When Sr2TiNbO6 in P4/mmm is calculated with PBEsol, the volume is 12.4 Å³ per atom. When HgZnTe2 in P-4m2 is calculated with PET-OMat-S+D3(BJ) (machine-learned potential), the volume is 31.5 Å³ per atom. We ran PBE+D3(BJ) on dimolybdenum nitride (Mo2N) in R-3m and found that its volume is 11.8 Å³ per atom. As measured, Mo2N (I41/amd) has a volume of 11.76 Å³/atom (diffraction). We ran r2SCAN on manganese selenide (MnSe) in P63/mmc (+1% uniaxial strain along [0001]) and found that its volume is 19.8 Å³ per atom. Experiment gives unstrained MnSe (P63mc) a volume of 24.70 Å³/atom (diffraction). When Li3Al2 in R-3m (+2.4% biaxial strain in the (11-20) plane) is calculated with MACE-MPA-0 (machine-learned potential), the volume is 16.6 Å³ per atom. When TiMoAl4 in Amm2 (+2% biaxial strain in the (010) plane) is calculated with PET-OMat-S (machine-learned potential), the volume is 15.8 Å³ per atom. When chromium(II) chloride (CrCl2) in Pnn2 (-0.8% biaxial strain in the (001) plane) is calculated with PBEsol, the volume is 21.2 Å³ per atom. Measurements on unstrained CrCl2 (Pnnm) find a volume of 22.88 Å³/atom (diffraction). When ordered W0.5Mo0.5S1.5Se0.5 in P3m1 is calculated with optB88-vdW, the volume is 19.0 Å³ per atom. We ran r2SCAN+D3(BJ) on Ca3PSb in Pmm2 (-2.25% biaxial strain in the (010) plane) and found that its volume is 33.0 Å³ per atom. When nickel hydride (NiH) in Fm-3m is calculated with PBE, the volume is 6.4 Å³ per atom. We ran SCAN on half-Heusler titanium nickel tin in F-43m (+2.25% biaxial strain in the (001) plane) and found that its volume is 17.4 Å³ per atom. In experiments on unstrained TiNiSn (F-43m), the volume is 17.44 Å³/atom (diffraction). When LaIr3GeSi in P63/mmc is calculated with PBEsol, the volume is 17.0 Å³ per atom.